Simulation summary

With DFT (PBEsol), we obtain for CsBe<sub>4</sub>As<sub>2</sub>P [C2/m] (remark: doubtful: it relaxed to a cell whose proportions differ from the given one's by over 8%) an average volume per atom of 17 Å3/atom.
Calculations on NiPdAuZn<sub>3</sub> [I4/mmm] with DFT (r2SCAN) yield an average volume per atom of 14 Å3/atom.
With DFT (LDA), we obtain for Sn2H2Cl4 [P21/c] (at 0.5 GPa) an average volume per atom of 22 Å3/atom.
Calculations on ordered In<sub>0.5</sub>Ga<sub>2.5</sub>BP<sub>4</sub> [R3m] (+1.6% [0001] uniaxial strain) with PET-OMAD-S (machine-learned potential) yield an average volume per atom of 19 Å3/atom.
Calculations on Ag2HfSe3 [C2/m] (at 1 GPa) with PET-OMat-S (machine-learned potential) yield an average volume per atom of 24 Å3/atom.
Calculations on Zr2Sn2S5Se3 [P3m1] (at 2 GPa) with MACE-MPA-0+D3(BJ) (machine-learned potential) yield an average volume per atom of 22 Å3/atom.
Calculations on ordered SnZnSe<sub>0.5</sub>Te<sub>1.5</sub> [I4/mmm] with DFT (r2SCAN) yield an average volume per atom of 27 Å3/atom.
Calculations on HfZrSe2Te2 [P-3m1] (-1% biaxial strain in the (0001) plane) with r2SCAN+D3(BJ) yield an average volume per atom of 28 Å3/atom.
Calculations on IrPtNi<sub>2</sub>Al<sub>4</sub> [I4mm] with MACE-MPA-0 (machine-learned potential) yield an average volume per atom of 13 Å3/atom.
Calculations on MoRu<sub>2</sub>Zn [Fm-3m] with DFT (r2SCAN) yield an average volume per atom of 14 Å3/atom.
With DFT (r2SCAN), we obtain for B8N3As4Sb [P3m1] an average volume per atom of 11 Å3/atom.
With DFT (PBEsol), we obtain for B2 MnPd [Pm-3m] (+2.4% biaxial strain in the (001) plane) (remark: not the ground state) an average volume per atom of 15 Å3/atom. Experimentally, unstrained MnPd (Pm-3m) has a volume of 15.63 Å³/atom (diffraction).
With MACE-MPA-0 (machine-learned potential), we obtain for TaCo4Al5 [P4/mmm] (-0.5% biaxial strain in the (001) plane) an average volume per atom of 13 Å3/atom.
Calculations on Sn<sub>3</sub>Ge<sub>6</sub>Si<sub>5</sub> [R3m] with DFT (PBEsol) yield an average volume per atom of 24 Å3/atom.
With DFT (PBEsol), we obtain for Ti<sub>8</sub>Co<sub>7</sub>Ir [I4/mmm] (at 12 GPa) an average volume per atom of 12 Å3/atom.
Calculations on CuSnAgIn [Pmm2] with SOGGA11 yield an average volume per atom of 22 Å3/atom.
With MACE-MPA-0 (machine-learned potential), we obtain for ZrVMoN<sub>3</sub> [I4mm] an average volume per atom of 11 Å3/atom.
Calculations on Na<sub>4</sub>CdAs<sub>2</sub> [R-3m] with DFT (r2SCAN) yield an average volume per atom of 28 Å3/atom.
With hybrid DFT (HSE06), we obtain for W<sub>3</sub>Si<sub>2</sub> [P4/mbm] ((001) biaxial strain, ε = +2%) an average volume per atom of 14 Å3/atom.
Calculations on TiNbV<sub>2</sub>N<sub>4</sub> [P4/mmm] with DFT (r2SCAN) (remark: doubtful: a missing or small moment may come from starting with too little spin, or none) yield an average volume per atom of 9 Å3/atom.
Calculations on wurtzite ZnS (initially wurtzite) with optPBE-vdW yield an average volume per atom of 20 Å3/atom. In the lab, it shows a volume of 19.81 Å³/atom (diffraction).
With SevenNet-0 (machine-learned potential), we obtain for FePtNi<sub>4</sub> [Cmmm] ((100) biaxial strain, ε = +1.5%) an average volume per atom of 12 Å3/atom.
With PET-OMat-S (machine-learned potential), we obtain for filled skutterudite CaOs<sub>4</sub>Sb<sub>12</sub> an average volume per atom of 25 Å3/atom.
With MACE-MPA-0 (machine-learned potential), we obtain for Eu<sub>2</sub>O<sub>2</sub>Se [P-3m1] an average volume per atom of 19 Å3/atom.
With DFT (r2SCAN), we obtain for Mn<sub>5</sub>P<sub>3</sub> [I4/mcm] an average volume per atom of 12 Å3/atom.
Calculations on Zr4GaB [P4/mcc] with optPBE-vdW yield an average volume per atom of 19 Å3/atom.
Calculations on MnRhNiIn [Pmmm] with DFT (r2SCAN) yield an average volume per atom of 15 Å3/atom.
With r2SCAN+rVV10, we obtain for ordered In<sub>4</sub>BiAs<sub>0.5</sub>P<sub>1.5</sub> [Pm] an average volume per atom of 25 Å3/atom.
Calculations on TiZr2C2 [Immm] (+1% biaxial strain in the (001) plane) with DFT (r2SCAN) yield an average volume per atom of 15 Å3/atom.
With DFT (r2SCAN), we obtain for ordered Ta<sub>0.5</sub>Nb<sub>0.5</sub>VCr [Imm2] an average volume per atom of 14 Å3/atom.
Calculations on Ti4CrAlN2 [P-6m2] with DFT (PBEsol) yield an average volume per atom of 13 Å3/atom.
With DFT (r2SCAN), we obtain for ordered Sr<sub>0.5</sub>Ca<sub>0.5</sub>AgO<sub>2</sub> [P-1] an average volume per atom of 14 Å3/atom.